At the DFT (PBEsol) level, Pb2ZrSnO6 (Amm2) shows a hole eff. mass (directional harmonic avg.) of 0.638 m_0. According to PET-OMat-S (machine-learned potential), Zn7Se2Te5 (R3m) (-1.6% biaxial strain in the (0001) plane) has a volume per atom of 27.2 Å³ per atom. According to PBE+D3(BJ), YMoSe<sub>3</sub> (P3m1) (+1.2% biaxial strain parallel to (0001)) has an a-axis length of 3.992 Å, a unit-cell parameter c of 9.439 Å, a theoretical density of 5.376 g/cm³, an average nearest-neighbor distance ⟨d<sub>NN</sub>⟩ of 2.560 Å, a shortest Mo–neighbor distance in the first coordination shell of 2.423 Å and a longest Mo bond length in the first coordination shell of 2.467 Å. At the DFT-LDA level, ordered Hf<sub>0.125</sub>Ti<sub>0.875</sub>N (P2/m) (-0.5% biaxial strain parallel to (100)) shows an average DOS within approximately ±0.4 eV of the Fermi level of 0.380 states/eV per atom, a strain energy per atom of 0.997 meV/atom and a ⟨σ<sub>∥</sub>⟩ (tension positive) of -3.341 GPa. According to RPBE, TiMoCoAl (F-43m) has an average DOS within approximately ±0.2 eV of the Fermi level of 1.042 states/eV per atom, a mean magnitude of the group velocity on the Fermi surface of 2.472 10⁵ m/s, a spin polarisation of the electronic states near the Fermi level of -10.18 % and a largest on-site spin moment of 1.455 μ_B. At the DFT (PBEsol) level, RuCoAl<sub>2</sub> (P4/mmm) (pressure: 9 GPa) shows a change in cell volume of -3.971 %. According to HSE06@PBE, CdHfCl6 (No. 166) has a computed bandgap of 5.42 eV. According to GW (G₀W₀@PBE), PbSrTi2O6 (P4mm) has a computed min. direct gap of 3.943 eV. Experiment gives ZrSiO4 (phase not stated) at ambient pressure a density of 4.7 g/cm³. According to r2SCAN meta-GGA, ZrSiO<sub>4</sub> (Pmmm) (pressure: 5 GPa) has an a-axis length of 2.965 Å, a b-axis lattice constant of 6.405 Å, a unit-cell parameter c of 6.538 Å, a theoretical density of 4.903 g/cm³, an average nearest-neighbor distance ⟨d<sub>NN</sub>⟩ of 1.882 Å and an average of the 6 shortest interatomic distances from the Zr site of 2.024 Å. At the r2SCAN meta-GGA level, Ti<sub>2</sub>C (Fd-3m) (+1.5% biaxial strain parallel to (001)) shows an average DOS within approximately ±0.4 eV of the Fermi level of 0.509 states/eV per atom, a strain energy per atom of 3.237 meV/atom and a ⟨σ<sub>∥</sub>⟩ (tension positive) of 2.662 GPa. At the r2SCAN meta-GGA level, Ga<sub>4</sub>Al<sub>3</sub>As<sub>6</sub>P (I-4m2) shows a CBM effective mass of 0.15 m_0. According to PET-OMat-S (machine-learned potential), In5Sb3As2 (I-4m2) has a bulk modulus of 42 GPa. At the PET-OMat-S+D3(BJ) (machine-learned potential) level, InGaAlSb3 (P3m1) (-3.6% biaxial strain in the (0001) plane) shows a strain energy per atom of 25.84 meV/atom and a ⟨σ<sub>∥</sub>⟩ (tension positive) of -3.860 GPa. According to DFT (PBEsol), ordered In<sub>0.5</sub>Ga<sub>0.5</sub>AlSe<sub>3</sub> (R3) (applied [0001]–[1-100] shear of +1.12%) (remark: doubtful: the gap is so narrow that the bands may be inverted) has a CBM effective mass of 0.05 m_0. At the DFT (PBEsol) level, brownmillerite-type Sr<sub>2</sub>In<sub>2</sub>O<sub>5</sub> (-0.8% [100] uniaxial strain) shows a computed bandgap of 0.99 eV. At the DFT (PBEsol) level, TiMo (Cmmm) shows a lowest Γ-point phonon frequency excluding acoustic modes (imaginary reported as negative) of 175.4 1/cm. According to rigid-ion Morse (force field), SnGeSi6O16 (C2) (+2% biaxial strain in the (010) plane) has a volume per atom of 15.5 Å³ per atom. At the DFT (PBEsol) level, Y2CuS4 (I4/mmm) (remark: doubtful) shows an average DOS within approximately ±0.2 eV of the Fermi level of 0.174 states/eV per atom. According to RPBE, Hf3NbTi2C6 (C2/m) (remark: doubtful: it includes the strain energy of another functional's geometry) has an enthalpy of formation of -0.89 eV atom⁻¹. At the SevenNet-l3i5 (machine-learned potential) level, ordered Al<sub>0.25</sub>In<sub>0.75</sub>P<sub>0.25</sub>As<sub>0.75</sub> (Amm2) shows a volume per atom of 27.3 Å³ per atom. According to DFT (PBEsol), CrNbN<sub>2</sub> (P4/mmm) (alternating spin-up and spin-down (100) planes) has a volume per atom of 9.6 Å³ per atom. In experiments on unstrained BN (hexagonal, P63/mmc), the highest zone-centre phonon is 1370 cm⁻¹ (Lorentz oscillator parameters from literature infrared data). According to DFT (PBE), wurtzite BN (-1.6% [11-20] uniaxial strain) (remark: without LO-TO splitting) has a highest phonon wavenumber at q = 0 (without LO–TO splitting) of 1120 1/cm. At the DFT-LDA level, α-cristobalite GeO<sub>2</sub> (P4<sub>1</sub>2<sub>1</sub>2) ((001)-plane biaxial strain: +2.4%, cell clamped out of plane) shows a strain energy per atom of 2.527 meV/atom and a ⟨σ<sub>∥</sub>⟩ (tension positive) of 1.192 GPa. At the r2SCAN meta-GGA level, In<sub>2</sub>AlAs<sub>3</sub> (Pm) (+1.2% [100] uniaxial strain) shows an a-axis length of 7.387 Å, a b-axis lattice constant of 4.196 Å, a unit-cell parameter c of 10.30 Å, a theoretical density of 5.010 g/cm³, an average nearest-neighbor distance ⟨d<sub>NN</sub>⟩ of 2.538 Å and a shortest In–neighbor distance in the first coordination shell of 2.604 Å.